Calculated properties

DFT (LDA) run on TiZnLa2O6 [R-3, rhombohedral], biaxially strained by -1% in the (0001) plane (remark: doubtful) finished: conduction-band effective mass = 3.32 m_0
Stillinger-Weber (force field) run on ordered Hg0.125Zn0.875Se0.125Te0.875 [Pm, monoclinic], uniaxially strained by +2% along [001] finished: volume per atom = 28.4 Å^3/atom
DFT-PBE run on rock-salt AlAs finished: volume per atom = 18.7 Å^3/atom [experimental value: AlAs (F-43m): volume 22.67 Å³/atom (diffraction)]
PET-OMAD-S+D3(BJ) (machine-learned potential) run on 4H-SiC [P63mc], +1.2% biaxial strain in the (0001) plane finished: lowest Γ-point phonon frequency excluding acoustic modes (imaginary reported as negative) = 185.8 cm-1